Q: What does LAK give for WC-type NbN (P-6m2) (+3% biaxial strain in the (0001) plane, other dimensions held)?
A: The average DOS within approximately ±0.2 eV of the Fermi level is 0.073 states/eV per atom.

Task: estimate the GFN1-xTB (tight binding) result for In$_4$AlP$_4$As (Imm2).
Answer: K$_0$ 66 GPa

Q: What does optB88-vdW give for indium nitride?
A: The cell volume per atom is 16.3 Å^3/atom.
Experiment gives InN (P63mc) a volume of 15.39 Å³/atom (diffraction).

Q: What does PBE+D3(BJ) give for ReMo3S8 (No. 187) (under biaxial strain of +3% in the (0001) plane, other dimensions fixed)?
A: The magnetization M is 0.04 μB/atom.

Task: estimate the LDA result for Ti2Nb2VN5 (R3m) (+1.5% biaxial strain in the (0001) plane).
Answer: cell volume per atom 9.6 Å^3/atom

Task: estimate the HSE result for Li$_2$VBiO$_6$ (R3).
Answer: computed direct band gap 2.454 eV

Q: What does rSCAN give for Ge$_2$SbGaTe$_5$ (P3m1)?
A: The average DOS within approximately ±0.2 eV of the Fermi level is 0.247 states/eV per atom.

Q: What does GGA-PBEsol give for ZrNiAl (P$\bar{6}$2m) (+2% (11$\bar{2}$0) biaxial strain, out-of-plane dimension fixed)?
A: The average DOS within approximately ±0.2 eV of the Fermi level is 0.565 states/eV per atom.